DFT results

Formula	Symmetry	Theory	Result	experiment
CoSb2O6	P42/mnm	HSEsol	Co spin moment 2.61 μ_B	ordered moment = 3.3 μB (powder, for Co, neutron diffraction)
A15 Cr3Ir	-	HSE06	lattice parameter a 4.867 angstrom	a = 4.678 Å (A15)